Computed values

Task: estimate the r2SCAN+rVV10 result for rhombohedral La2BiSe (space group R-3m, no. 166).
Answer: volume 32 Å³/atom

Q: What does an estimate of Ce³⁺'s light (PBEsol ΔSCF and a learned potential's force constants) give for orthorhombic CaLuYO4 (space group Pnma, no. 62)?
A: The estimated Stokes shift of Ce³⁺ is 0.23 eV and the estimated width of each of Ce³⁺'s two emission bands at 300 K is 208 meV.

Task: estimate the r2SCAN result for cubic V7Te (space group Im-3m, no. 229) (remark: with most of the surface rearranged).
Answer: mean surface energy of the equilibrium shape 1.28 J/m², share of the equilibrium shape on its main form of face 100 %, flatness of the equilibrium shape 1, elongation of the equilibrium shape 1, sphericity of the equilibrium shape 0.90 and formation energy of a 5 nm particle 0.130 eV per atom

Q: What does r2SCAN give for trigonal Sr4NiGe3Te4O24 (space group P312, no. 149)?
A: The formation energy is -1.9 eV/atom.

Q: What does r2SCAN give for rhombohedral NaLiNi2Ga3 (space group R3m, no. 160)?
A: The formation energy is -0.2 eV/atom.

Task: estimate the PBEsol result for tetragonal V3W13SnAs (space group I4mm, no. 107).
Answer: density 15.95 g/cm³, energy above competing phases 63 meV/atom and states at Fermi level 0.60 per eV per atom

Q: What does r2SCAN give for ilmenite NaBiO3?
A: The volume is 14 Å³/atom.
When it is measured, the volume is 14.31 Å³/atom (diffraction).

Q: What does vdW-DF3-opt2 give for hexagonal Bi2Se3 (space group P63mc, no. 186)?
A: The density is 7.48 g/cm³ and the energy above competing phases is -65 meV/atom.
In the lab, Bi2Se3 (hexagonal, R-3m) shows a density of 7.5 g/cm³ (298 K).

Q: What does r2SCAN give for NaLi3Mg4Sb4O16 (space group C2)?
A: The formation energy is -2.1 eV/atom.

Q: What does r2SCAN+rVV10 give for monoclinic Sr9B8O2N12S5 (space group C2, no. 5)?
A: The volume is 17 Å³/atom.

Task: estimate the r2SCAN result for cubic RbLiBaCaH6 (space group F-43m, no. 216).
Answer: density 2.95 g/cm³ and cohesive energy 2.54 eV/atom

Q: What does r2SCAN give for monoclinic Co15RuAl15B (space group Pc, no. 7)?
A: The formation energy is -0.5 eV/atom.

Q: What does r2SCAN give for hexagonal WCo5 (space group P63/mmc, no. 194)?
A: The bulk modulus is 258 GPa.

Task: estimate the r2SCAN result for orthorhombic NaTa11B4Bi2 (space group Pmmm, no. 47).
Answer: magnetic moment 0.0 μB/atom

Q: What does HSE06 give for monoclinic Gd2MgSiO6 (space group P21/c, no. 14)?
A: The theoretical least direct gap is 7.07 eV.

Q: What does r2SCAN give for the rhombohedral Sr4TiO6(11-20) surface (space group R-3c, no. 167) (remark: on (11−20), C next to Sr, H to O)?
A: The energy of CH4's fragments side by side in r2SCAN is 0.40 eV.

Task: estimate the r2SCAN result for pyrite-type RhSe2 (space group Pa-3).
Answer: density 7.83 g/cm³, energy above competing phases 62 meV/atom, cohesive energy 3.95 eV/atom and states at Fermi level 0.74 per eV per atom
Experimentally, it has a density of 8.012 g/cm³ (pyrite, powder, X-ray density).

Task: estimate the r2SCAN+rVV10 result for Ba4Mg3AsO (space group I4/mcm).
Answer: magnetic moment 0.0 μB/atom

Task: estimate the HSE06+D3 result for rhombohedral BiMgAsBr2 (space group R3m, no. 160).
Answer: magnetic moment 0.0 μB/atom

Task: estimate the r2SCAN result for tetragonal Ti2TaO6 (space group P42/mnm, no. 136).
Answer: shear modulus 111 GPa and Young's modulus 288 GPa

Task: estimate the PBEsol result for orthorhombic Sr4La12Ni16Sn29Sb3 (space group Cmm2, no. 35).
Answer: formation energy -0.7 eV/atom

Q: What does r2SCAN give for monoclinic LiAlSnSiN4 (space group P21/c, no. 14)?
A: The shear modulus is 94 GPa and the Young's modulus is 236 GPa.

Task: estimate the r2SCAN result for L12 Fe3Al.
Answer: magnetic moment 1.8 μB/atom
When Fe3Al (Fm-3m) is measured, the saturation moment per atom is 1.3 μB.

Task: estimate the r2SCAN result for the (100) surface of MgNb2Se4 (space group Pbcn).
Answer: ionization potential 2.9 eV